Calculated properties

Calculations on YSc6N7 (space group C2/m) (-2% biaxial strain in the (010) plane) with TPSS yield an average volume per atom of 11.6 Å³/atom.
With PET-OMat-S (machine-learned potential), we obtain for zinc-blende BP (space group F-43m) (+3% uniaxial strain along [111]) an average volume per atom of 12.0 Å³/atom. When unstrained BP (F-43m) is measured, the volume is 11.77 Å³/atom (diffraction).
With DFT (PBE), we obtain for NiFe (space group #221) (remark: doubtful: the cell is unstable against strain in DFT) an elastic stiffness constant C11 of 119.3 GPa, an elastic stiffness constant C12 of 202.5 GPa and an elastic stiffness constant C44 of 81.31 GPa.
Calculations on IrFeCTe (space group #31) with DFT (PBEsol) yield a formation enthalpy of 0.40 eV/atom.
With MACE-MPA-0 (machine-learned potential), we obtain for Pd8Ge3Si (space group #25) an average volume per atom of 15.2 Å³/atom.
With DFT (PBEsol), we obtain for Cd2ZnS2Se (space group I-4m2) (+1% biaxial strain in the (001) plane, other dimensions held) an E_strained − E_unstrained of 1.488 meV atom⁻¹ and an average of the two in-plane principal stresses (tension taken as positive) of 1.262 GPa.
With PBE+U, we obtain for NaCdCrF6 (space group #163) an a-axis length of 5.520 Å and a c of 9.398 Å.
Calculations on a sheet of ZrMo2O8 (+1% biaxial strain in its plane) with HSE06@PBE yield a calculated lowest direct bandgap of 5.151 eV.
With r2SCAN meta-GGA, we obtain for In2NP (space group #164) a DOS within ~0.2 eV of EF of 0.336 states/eV per atom and a Fermi-surface average of vF of 7.443 10⁵ m/s.
Calculations on InAl2As3 (space group #21) with DFT-LDA yield a conduction-band effective mass of 0.07 m_0.
With SCAN, we obtain for BaTiF6 (space group R-3) (remark: doubtful: it relaxed to a cell whose proportions differ from the given one's by over 8%) a formation enthalpy of -3.92 eV/atom.
Calculations on Ga5AlAs6 (space group R3) with PBE0@PBE yield a calculated lowest direct bandgap of 1.703 eV.
Calculations on ZrVNiSi2 (space group #119) with SevenNet-0 (machine-learned potential) yield a min. optical phonon freq. at Γ (imag. as negative) of 126.7 cm^-1.
With PBE+D3(BJ), we obtain for Sb2Te3 (space group #166) (+4.5% [11-20] uniaxial strain) (remark: without LO-TO splitting) a highest-frequency Γ mode without LO–TO splitting of 161 cm^-1. Experimentally, unstrained Sb2Te3 (rhombohedral layered tetradymite type, R-3m) has a highest zone-centre phonon of 165.3 cm⁻¹ (single crystal, 300 K, Raman spectroscopy).
With DFT (PBE), we obtain for PtNi2 (space group #164) a DOS within ~0.2 eV of EF of 1.521 states/eV per atom, a Fermi-surface average of vF of 2.904 10⁵ m/s, a spin polarization near EF of -74.11 % and a largest local magnetic moment (spin contribution) of 0.759 μB.
Calculations on ThHf2O6 (space group #12) with r2SCAN meta-GGA yield a density ρ of 8.694 g/cc, a mean nearest-neighbor separation of 2.057 Å, an a-axis length of 10.58 Å, a lattice parameter b of 3.940 Å, a c of 7.238 Å and a lattice parameter β (conventional cell) of 119.8 °.
Calculations on a 2D slab of HfZrS4 with DFT (PBE) yield an E_vac − E_VBM of 6.27 eV.
With r2SCAN+D4, we obtain for GaBNAs (space group #187) a min. optical phonon freq. at Γ (imag. as negative) of 47.79 cm^-1.
Calculations on Ba2GeMoO6 (space group #123) with MACE-MPA-0 (machine-learned potential) yield a min. optical phonon freq. at Γ (imag. as negative) of -179.8 cm^-1.
Calculations on hcp Fe ((0001) in-plane biaxial strain of +0.5%) with PET-MAD-S 1.6 (machine-learned potential) yield an average volume per atom of 9.9 Å³/atom. As measured, unstrained Fe (Im-3m) has a volume of 11.70 Å³/atom (8 K, diffraction).
Calculations on NbAl5 (space group #167) (same cell size and shape as VAl5) with DFT (PBE) yield a mean nearest-neighbor separation of 2.697 Å and an avg. NN distance at the Nb site (12 neighbors) of 2.789 Å.
Calculations on InVTe4 (space group P21/m) (no spin) with DFT-LDA (remark: doubtful: it includes the strain energy of another functional's geometry) yield an energy relative to the solution obtained from ferromagnetic initial spins of 3.10 meV per V atom.
With DFT (PBEsol), we obtain for Ag2In3 (space group #12) (under 0.5 GPa pressure) a DOS within ~0.2 eV of EF of 0.343 states/eV per atom.
Calculations on ReO3-type WO3 ((001) in-plane biaxial strain of +1%) with DFT (PBE) yield a min. optical phonon freq. at Γ (imag. as negative) of -325.4 cm^-1.
With PBE0@PBE, we obtain for CaMg2Bi2 (space group #164) a calculated lowest direct bandgap of 1.573 eV.
Calculations on Ge2Sn3 (space group #166) with r2SCAN meta-GGA yield a DOS within ~0.2 eV of EF of 0.138 states/eV per atom.
Calculations on MgHg4Se2Te3 (space group I-4m2) with DFT-LDA (remark: doubtful: it includes the strain energy of another functional's geometry) yield a formation enthalpy of -0.35 eV/atom.
Calculations on NbMo3Se8 (space group #25) ((001) in-plane biaxial strain of -2.25%) with r2SCAN+D3(BJ) yield an average volume per atom of 20.0 Å³/atom.
Calculations on MnNi3Al2 (space group P4/mmm) (-0.75% uniaxial strain along [100]) with PET-OMat-S (machine-learned potential) yield an E_strained − E_unstrained of 0.052 meV atom⁻¹ and a σ (uniaxial, tension positive) of -0.249 GPa.
Calculations on Sc2GeSb2Se7 (space group #164) with rev-vdW-DF2 yield a density ρ of 5.244 g/cc, a mean nearest-neighbor separation of 2.761 Å, an a-axis length of 3.955 Å, a c of 22.41 Å and an average Se-site bond length (first coordination sphere) of 2.822 Å.
With r2SCAN meta-GGA, we obtain for orthorhombic MgGeN2 (space group Pna21) an a-axis length of 5.497 Å, a lattice parameter b of 6.606 Å, a c of 5.171 Å, a density ρ of 4.419 g/cc and a mean nearest-neighbor separation of 1.910 Å. As measured, MgGeN2 (Pna21) has a = 5.502, b = 6.625, c = 5.184 Å (293 K, powder XRD, on the paper's own axes) and a density of 4.41 g/cm³ (X-ray density, X-ray powder diffraction).
With DFT (PBEsol), we obtain for Al3As2Sb (space group #156) (remark: doubtful) an average volume per atom of 25.0 Å³/atom.